First-principles data

* trigonal Ga3Pt2 [No. 164]: DFT-PBE (remark: doubtful: it includes the strain energy of another functional's geometry) formation energy -0.54 eV per atom
* monoclinic SrLiSbS3 [No. 14]: DFT-PBE formation energy -1.19 eV per atom
* rock-salt TiN: rev-vdW-DF2 (remark: doubtful: it includes the strain energy of another functional's geometry) formation energy -1.92 eV per atom [experiment: formation enthalpy -80.5 kcal/mol (face-centred cubic)]
* trigonal Al2NP [No. 156]: PBE+D3 (remark: doubtful: it includes the strain energy of another functional's geometry) formation energy -0.70 eV per atom
* HfTa2Si6 [C222]: PET-MAD-S 1.6 (machine-learned potential) formation energy -0.46 eV per atom
* fluorite CdF2: DFT-PBEsol (remark: doubtful: it includes the strain energy of another functional's geometry) formation energy -2.14 eV per atom [experiment: formation enthalpy -700 kJ/mol (298 K, thermochemical tables)]
* orthorhombic Pb2CdRh2Ge [No. 42]: DFT (LDA) formation energy -0.11 eV per atom
* trigonal NiPtSi [No. 156]: PW91 (remark: doubtful: it includes the strain energy of another functional's geometry) formation energy -0.53 eV per atom
* orthorhombic WTi [No. 65]: DFT-PBEsol formation energy -0.03 eV per atom
* HfZr5 [P6/mmm]: DFT-PBEsol formation energy -0.02 eV per atom
* orthorhombic GeS [No. 62]: DFT (LDA) (remark: doubtful: it includes the strain energy of another functional's geometry) formation energy -0.43 eV per atom [experiment: formation enthalpy -69 kJ/mol, or -0.358 eV/atom (298 K)]
* orthorhombic TiMgB4 [No. 71]: DFT-r2SCAN (remark: doubtful: it includes the strain energy of another functional's geometry) formation energy -0.58 eV per atom
* monoclinic SnTiS4 [No. 10]: rVV10 (remark: doubtful: it includes the strain energy of another functional's geometry) formation energy -0.89 eV per atom
* orthorhombic Cu2Ti [No. 63]: DFT-r2SCAN formation energy -0.11 eV per atom
* In2Ga4ScAlO12 [P1]: DFT-PBEsol formation energy -2.22 eV per atom
* trigonal MnAsPO6 [No. 149]: DFT-PBEsol formation energy -1.63 eV per atom